Q: What does PBE give for tetragonal YScAlN3 (yttrium scandium aluminum nitride) (I4mm)?
A: The ΔE_f is -1.39 eV atom⁻¹.

Task: estimate the SevenNet-0 (machine-learned potential) result for cubic In2MgN2F2 (F-43m).
Answer: ΔE_f -0.91 eV atom⁻¹

Q: What does Stillinger-Weber (force field) give for an atomically thin sheet of WS2 (tungsten sulfide) (-0.5% uniaxial strain along a shortest lattice vector)?
A: The strain energy per atom is 0.274 meV per atom and the σ_2D (uniaxial, tensile positive) is -0.624 N/m.

Task: estimate the GFN1-xTB (tight binding) result for an atomically thin sheet of WSSe (-2% biaxial strain in its plane) (remark: without LO-TO splitting).
Answer: highest Γ-point phonon frequency 432 1/cm

Task: estimate the PBE result for monoclinic Nb2O5 (niobium oxide) (P2/m).
Answer: computed band-gap energy 1.70 eV
Experimentally, Nb2O5 (P2/m) has a band gap of 3.1 eV (monoclinic, powder, diffuse reflectance spectroscopy).

Q: What does MACE-MPA-0 (machine-learned potential) give for Ge2CO6 (C2)?
A: The ΔE_f is -1.51 eV atom⁻¹.

Q: What does r2SCAN give for monoclinic Ti4V3N7 (titanium vanadium nitride) (C2/m)?
A: The shortest N nearest-neighbour distance is 2.016 angstrom and the maximum distance from N to its first-shell neighbors is 2.192 angstrom.

Q: What does LDA give for trigonal TaZrP2 (tantalum zirconium phosphide) (P3m1) (at 6 GPa)?
A: The density of states N(E) averaged over approximately E_F ± 0.2 eV is 0.853 states/eV per atom and the avg. Fermi velocity v_F is 2.534 10⁵ m/s.

Task: estimate the PBE0@PBE result for vacancy-ordered double perovskite PtK2Br6 (+1.2% shear strain between [110] and [001]).
Answer: computed E_g^dir 2.808 eV

Q: What does rigid-ion Morse (force field) give for monoclinic SnGe2SiO8 (P2/m) (-1% biaxial strain in the (001) plane)?
A: The atomic volume is 9.6 A^3/atom.

Task: estimate the r2SCAN result for tetragonal TaNbP8 (tantalum niobium phosphide) (P4/mmm).
Answer: density of states N(E) averaged over approximately E_F ± 0.2 eV 0.335 states/eV per atom

Q: What does r2SCAN give for rhombohedral InBiNi2O6 (indium bismuth nickel oxide) (R3) (remark: doubtful: a missing or small moment may come from starting with too little spin, or none)?
A: The lowest Γ-point phonon frequency excluding acoustic modes (imaginary reported as negative) is 119.5 1/cm.

Q: What does MACE-MPA-0 (machine-learned potential) give for AuCuSnBi (P2/m) (-0.8% uniaxial strain along [010])?
A: The strain energy per atom is 0.196 meV per atom and the uniaxial stress (+ tensile, − compressive) is -0.341 GPa.

Q: What does MACE-MPA-0 (machine-learned potential) give for rhombohedral Al2O3 (aluminum oxide) (R-3)?
A: The relative energy vs. the Pna21 polymorph is 46.77 meV per atom.

Q: What does PBEsol give for hexagonal HfVN2 (hafnium vanadium nitride) (P-6m2)?
A: The theoretical density is 10.80 g/cm3, the mean nearest-neighbor separation is 2.122 angstrom, the a-axis lattice constant is 2.935 angstrom, the unit cell dimension c is 5.306 angstrom and the average distance from the V site to its 6 nearest neighbors is 2.090 angstrom.

Task: estimate the PBEsol result for α-Co (P6_3/mmc) (at 6 GPa).
Answer: a-axis lattice constant 2.437 angstrom, unit cell dimension c 3.938 angstrom, theoretical density 9.665 g/cm3, mean nearest-neighbor separation 2.420 angstrom and average distance from the Co site to its 12 nearest neighbors 2.428 angstrom
When Co (hcp, P63/mmc) at ambient pressure is measured, a = 2.507, c = 4.072 Å (298 K). When Co (hexagonal, P63/mmc) at ambient pressure is measured, the density is 8.9 g/cm³ (298 K).